Simulation summary

Ta2Nb4As3Bi3 in Cm, -1.5% isotropic strain within the (100) plane by GGA-PBEsol -> volume per atom 19 Å³/atom
MnP-type ZrTe, pressure: 3 GPa by MACE-MPA-0 (machine-learned potential) -> volume per atom 24 Å³/atom [measured: ZrTe (Pnma) at ambient pressure: volume = 24.20 Å³/atom (293 K, diffraction)]
Ba3Ni2O6 in I4/mmm by MACE-MPA-0 (machine-learned potential) -> volume per atom 16 Å³/atom
NbV3Mo2Si2 in Pmm2, [010] axis strained uniaxially by +0.5% by r²SCAN -> volume per atom 14 Å³/atom
Bi2SbTe3 in P-3m1 by rev-vdW-DF2 -> volume per atom 34 Å³/atom
Ge5Si10C in P3m1 by GFN1-xTB (tight binding) -> volume per atom 21 Å³/atom
KMnCl3 in Pm-3m, -2% isotropic strain within the (111) plane by r²SCAN -> volume per atom 24 Å³/atom
Cd2Hg3Se2TeS2 in Pm, pressure: 1.5 GPa by PET-OMAD-S+D3(BJ) (machine-learned potential) -> volume per atom 26 Å³/atom
CsRbHgTe in P4/nmm by r²SCAN -> volume per atom 43 Å³/atom
LaCu2BiS4 in P2/m by MACE-MPA-0 (machine-learned potential) -> volume per atom 22 Å³/atom
MoAg4 in I4/mmm by GGA-PBEsol -> volume per atom 16 Å³/atom
C3H20N4S10 in Fmm2 by r2SCAN+D3(BJ) -> volume per atom 14 Å³/atom
HfSi2O6 in C2 by LDA -> volume per atom 15 Å³/atom
HfTi2VO8 in C222, +0.8% biaxial strain in the (100) plane by PET-OMat-S (machine-learned potential) -> volume per atom 12 Å³/atom
Ti2W2AgCu5 in P4mm by r²SCAN -> volume per atom 14 Å³/atom
CrNi8 in I4/mmm by GGA-PBEsol -> volume per atom 10 Å³/atom
Ta4Al2CN in P-3m1 by PET-OMat-S (machine-learned potential) -> volume per atom 14 Å³/atom
RuCuAl4 in C2/m by r²SCAN -> volume per atom 14 Å³/atom
W3MoO12 in Pmmm, +1.6% isotropic strain within the (010) plane by GGA-PBEsol -> volume per atom 14 Å³/atom
SmLuSi in I4/mmm by GGA-PBEsol -> volume per atom 25 Å³/atom
Sr2Ga2Bi in Cmmm, +3% isotropic strain within the (001) plane by r2SCAN+SOC -> volume per atom 30 Å³/atom
L12 TiPd3 in Pm-3m, -3% isotropic strain within the (111) plane by MEAM (force field) -> volume per atom 14 Å³/atom [measured: unstrained TiPd3 (Pm-3m): volume = 13.94 Å³/atom (diffraction)]
MgAgZn2Se4 in P1 by r²SCAN -> volume per atom 24 Å³/atom
NiGeO3 in Cmcm by r²SCAN -> volume per atom 9 Å³/atom
reidite (ZrSiO4) in I41/a, at 16 GPa by HSE -> volume per atom 9 Å³/atom [measured: ZrSiO4 (I41/a) at ambient pressure: volume = 10.09 Å³/atom (diffraction)]
HfZr2TiO8 in C222, +3% isotropic strain within the (010) plane by LDA -> volume per atom 13 Å³/atom
Co4AgAl5 in P4/mmm by r²SCAN -> volume per atom 12 Å³/atom
Sn2Cd2Se3Te in C2/m by GGA-PBEsol -> volume per atom 25 Å³/atom
stannite Cu2HgSnTe4, -1.5% isotropic strain within the (100) plane by GGA-PBEsol -> volume per atom 29 Å³/atom
HfZrTiSe6 in P312 by rev-vdW-DF2 -> volume per atom 24 Å³/atom
HfTa2CrC4 in C2/m by GGA-PBEsol -> volume per atom 11 Å³/atom
IrCu2Al4 in Cmmm by PET-OMAD-S (machine-learned potential) -> volume per atom 14 Å³/atom